First-principles data

* Lu2Te3 (#167): HSE06@PBE calculated energy gap 1.78 eV
* HgCd3SeSTe2 (#156): WC calculated energy gap 0.00 eV
* CuAuHf2Si4 (#115): PW91 calculated energy gap 0.00 eV
* Ti3WO8 (#12), (010) biaxial strain, ε_∥ = +2.25%, ε_⊥ = 0: LDA calculated energy gap 0.00 eV
* TaSn2Se3Te3 (#156): LDA calculated energy gap 0.00 eV
* GaLiBr4 (#65), same cell size and shape as LiAlBr4: PBE+D3(BJ) calculated energy gap 1.25 eV
* W2HfN3 (#10), under 10 GPa: PBE calculated energy gap 0.00 eV
* Al5Cd (#10): r2SCAN calculated energy gap 0.00 eV
* Al2GaInO6 (#146), -3% uniaxial strain parallel to [11-20]: optB88-vdW calculated energy gap 2.92 eV
* Ti2HfBa3O9 (#38): PBE calculated energy gap 2.16 eV
* monoclinic NaOH, -1.5% uniaxial strain parallel to [010]: GW (G₀W₀@PBE) calculated energy gap 5.84 eV
* AlIn3Sb2P2 (#38), same cell size and shape as In3AlAs2P2: r2SCAN calculated energy gap 0.58 eV
* CaHBO3 (P21/c), +2% biaxial strain in the (001) plane: PBE calculated energy gap 4.88 eV
* TaInCl8 (#3): LDA (remark: doubtful: it relaxed to a cell whose proportions differ from the given one's by over 8%) calculated energy gap 1.99 eV
* PtHfSe4 (#12), same cell size and shape as TiPtSe4: r2SCAN+rVV10 calculated energy gap 0.00 eV
* ordered W0.5Mo0.5S2 (#187), (0001) biaxial strain, ε = -1.5%: HSE06@PBE calculated energy gap 1.32 eV [experiment: unstrained W0.5Mo0.5S2 (alloy, P63/mmc): band gap 1.4 eV (photoluminescence at ambient conditions)]
* ordered Ge0.375Si0.625 (#156), under +2.25% shear between [1-100] and [0001]: PBEsol calculated energy gap 0.25 eV
* SnSrO3 (#148): PBE calculated energy gap 2.95 eV [experiment: SnSrO3 (orthorhombic, Pnma): optical gap 3.88 eV (powder, UV-Vis reflectance)]
* MnCl2 (C2/m): rev-vdW-DF2 calculated energy gap 1.69 eV
* ordered MoS1.25Te0.75 (#6), +3% uniaxial strain parallel to [010]: HSE06@PBE calculated energy gap 0.65 eV
* InCuO2 (#156), (0001) biaxial strain, ε = -2.25%: r2SCAN calculated energy gap 0.00 eV
* Fe2O3 (R-3c), -1% biaxial strain in the (0001) plane: r2SCAN calculated energy gap 0.00 eV [experiment: unstrained Fe2O3 (α, R-3c): band gap 2.2 eV (pure)]
* cubic WO3, (110) biaxial strain, ε_∥ = +1.5%, ε_⊥ = 0: PBEsol calculated energy gap 0.48 eV [experiment: unstrained WO3 (P21/c): band gap 2.8 eV (approximate)]
* SrHfMoO6 (F-43m): GW (G₀W₀@PBE) calculated energy gap 2.25 eV